Benchmark for ε-FeSi-type NiSi

### Bulk modulus
| source | value | notes |
|---|---|---|
| r2SCAN | 203.5 GPa | calculated |
| MACE-MPA-0 (machine-learned potential) | 188.4 GPa | calculated |
| PET-OMAD-S (machine-learned potential) | 182.2 GPa | calculated |
| PET-MAD-S 1.6 (machine-learned potential) | 163.7 GPa | calculated |
| PBEsol | 200.1 GPa | calculated |
| LDA | 217.5 GPa | calculated |
| PET-OMat-S (machine-learned potential) | 179.5 GPa | calculated |
| BLYP | 150.6 GPa | calculated |
| PBE | 179.7 GPa | calculated |
| experiment | 161 GPa | powder, diamond anvil cell XRD at room temperature |